Calculated properties

* PdAu4In (space group C2/m), (100) surface, 4.3 Å film: DFT-HSE06 (remark: doubtful: it includes the strain energy of another functional's geometry) γ_surf 1.00 J m-2
* CuAg3Co2 (space group P3m1): DFT-PBEsol elastic constant C13 90.56 GPa, elastic constant C33 231.1 GPa, elastic constant C44 37.75 GPa, largest on-site spin moment 1.780 Bohr magnetons, polycrystalline Poisson's ratio ν (Hill average) 0.351, aggregate compressional wave velocity VP 4.636 km s⁻¹
* Sc6ZrSe8 (space group I4/mmm), neutral Se vacancy (5-fold site), 30-atom cell: DFT-PBEsol density of electronic states g(E) within roughly 0.4 eV on either side of the Fermi level 0.536 states/eV per atom
* Zn4CdSe3Te2 (space group Imm2), (010)-oriented surface, 6.3 Å thin film: DFT-HSE06 ionization potential (IP) 5.54 eV
* chalcopyrite ZnSiAs2, substitutional Co on the Si site, substitution level 1/10: B3PW91 (remark: doubtful) theoretical largest energy gap near the Fermi level 0.886 eV [lab value: undoped ZnSiAs2 (I-42d): band gap = 1.74 eV (experimental pseudodirect gap quoted from Landolt-Börnstein)]
* Ni2Pt6Nb, (100) slab, thickness ≈ 11 Å, indices referred to the ordered cell, Au substituted for the outermost Pt: DFT-PBEsol vacuum work function 4.96 eV
* AlCrF6 (space group R-3), (11-20)-oriented surface, 12.4 Å thin film: SevenNet-0 (machine-learned potential) γ_surf 0.81 J m-2
* La2RbCsO4 (space group P-6m2): SevenNet-l3i5 (machine-learned potential) elastic constant C44 13.70 GPa, polycrystalline Poisson's ratio ν (Hill average) 0.312, aggregate compressional wave velocity VP 4.216 km s⁻¹, isotropic aggregate VS 2.204 km s⁻¹, elastic-constant Debye temperature TD 266.7 K
* Sn6CuLa2 (space group Amm2): DFT-PBEsol bulk elastic modulus 66 GPa
* Cu8Ba4Te3Se5 (space group Pm): DFT-PBEsol ρ 6.823 g/cm^3, mean nearest-neighbor separation 2.614 Å, lattice parameter a 9.612 Å, lattice constant b 4.248 Å, lattice parameter c 10.94 Å, lattice parameter β (conventional cell) 90.35 deg
* Pt (space group I4/mmm), substitutional Y atom, substitution level 1/36: DFT-PBEsol energy of substitution -3.41 eV
* Cd6S5Se (space group P2/m), substitutional Br on the S site (site 3 of 3), substitution level 1/10: vdW-DF2 (remark: doubtful: it includes the strain energy of another functional's geometry) energy of substitution -0.70 eV
* SbSeCl (space group P63mc), free-standing 2D crystal, 3-layer stack: rVV10 cleaving energy 0.42 J m-2
* MgGeSbAs (space group I212121): MS2 ΔEf -0.18 eV/atom
* CdAs2 (space group P21/c), (001)-oriented surface, 4.1 Å thin film: DFT-HSE06 theoretical VBM–CBM gap 1.07 eV [lab value: bulk CdAs2 (I4122): band gap = 1.0 eV (approximate value, crystalline)]
* Au5Pd4, (001) slab, ~12 Å slab cut parallel to {100} of the cubic parent structure, with Cu occupying the outermost Au sites: DFT-HSE06 vacuum work function 4.84 eV
* Cu5Ni4 (space group I4/mmm), (110)-oriented surface, 10.5 Å thin film: DFT-PBEsol density of electronic states g(E) within roughly 0.2 eV on either side of the Fermi level 1.315 states/eV per atom, spin polarisation in the vicinity of the Fermi level -46.64 %, largest on-site spin moment 0.311 Bohr magnetons
* Cu3AgCo3 (space group I4mm), substitutional Li on the Cu site (next to 4 Co and 8 Cu), substitution level 1/15: DFT-r2SCAN density of electronic states g(E) within roughly 0.4 eV on either side of the Fermi level 0.520 states/eV per atom, spin polarisation in the vicinity of the Fermi level -50.03 %, total spin magnetic moment of the cell 27.61 Bohr magnetons, largest on-site spin moment 1.949 Bohr magnetons
* Pd2Rh2Ni (space group Cm): DFT-r2SCAN average volume per atom 13.9 Å³ per atom
* M'-TaYO4 (space group P2/c), substitutional Ca on the Y site, substitution level 1/4: N12 (remark: doubtful: it includes the strain energy of another functional's geometry) energy of substitution 4.17 eV
* FeZnSnO4 (space group Imma), neutral H interstitial, 28-atom cell: r²SCAN+rVV10 density of electronic states g(E) within roughly 0.4 eV on either side of the Fermi level 0.137 states/eV per atom, spin polarisation in the vicinity of the Fermi level -70.26 %, total spin magnetic moment of the cell 15.76 Bohr magnetons, largest on-site spin moment 3.534 Bohr magnetons
* Ni5Rh4, (100) slab, ~8 Å slab cut parallel to {110} of the cubic parent structure, with Fe occupying the outermost Ni sites: DFT-HSE06 theoretical VBM–CBM gap 0.00 eV
* Si2CN4 (space group Aea2), Rh substituting for Si, 12.5% Rh: DFT-r2SCAN total spin magnetic moment of the cell 1 Bohr magnetons, largest on-site spin moment 0.387 Bohr magnetons
* orthorhombic perovskite ZnGeO3, (001)-oriented surface, 7.5 Å thin film: DFT-PBEsol electron affinity χ 5.67 eV
* WRh3 (space group P63/mmc): DFT-PBEsol average volume per atom 13.9 Å³ per atom [lab value: volume = 14.00 Å³/atom (diffraction)]
* beta-Ca3N2, (10-10)-oriented surface, 7.1 Å thin film: DFT (LDA) electron affinity χ 0.92 eV
* Ir2B3 (space group P63/mmc), (10-10)-oriented surface, 8.0 Å thin film: HSE12 vacuum work function 5.27 eV
* YLaO3 (space group P-6m2), substitutional Zr on the La site, substitution level 1/6: DFT-HSE06 energy of substitution 0.58 eV
* KRhTe2 (space group R3m), Mn substituting for Rh, 1 in 7: DFT-PBEsol total spin magnetic moment of the cell 4 Bohr magnetons, largest on-site spin moment 3.726 Bohr magnetons
* Al3CuRu (space group I4mm): DFT-PBEsol average volume per atom 13.5 Å³ per atom
* cubic ZnO2, (110)-oriented surface, 6.9 Å thin film: DFT-r2SCAN ionization potential (IP) 5.92 eV
* Cd5S2Se3 (space group I-4m2): DFT (LDA) theoretical VBM–CBM gap 0.42 eV